BeHSCl (Cc, monoclinic)
functional: time-dependent LDA
main EELS peak energy (TDDFT): 20.6 eV

KNb2O5 (I-4m2, tetragonal), wavelength: 633, thickness: 10
functional: PBEsol
difference in %R between polarizations (λ = 633 nm): 13 points
mean absorption cross section per unit volume of a small sphere in water at wavelengths from 400 to 700 nm: 4.9 μm² per μm³
mean absorption cross section per unit volume of a small sphere in water at wavelengths from 700 to 1350 nm: 24.5 μm² per μm³
mean imaginary relative permittivity ε″ due to interband transitions in the 800–2500 nm range: 6.7

Ta2VC2 (R-3m, rhombohedral)
functional: r2SCAN
formation enthalpy: -0.62 eV atom⁻¹

Tm4Pt17Al3 (P4/mmm, tetragonal)
functional: r2SCAN
mass per unit volume: 17.63 g/cm^3
ΔE vs. competing phases: 14 meV/atom
N(EF): 0.37 per eV per atom

Pd3Tl2Bi (P6/mmm, hexagonal)
functional: r2SCAN
computed band-gap energy: 0.00 eV

AgAlTe2 (P-4m2)
functional: HSE06
computed min. direct gap: 1.47 eV
experiment: AgAlTe2 (I-42d): band gap 2.35 eV

C15 LuRh2
functional: PBEsol
temperature coefficient of resistivity (TCR) due to electron-phonon scattering at 300 K: 0.36 % per K

Li3Y2Co9O18 (C2/m, monoclinic)
functional: r2SCAN
computed band-gap energy: 1.88 eV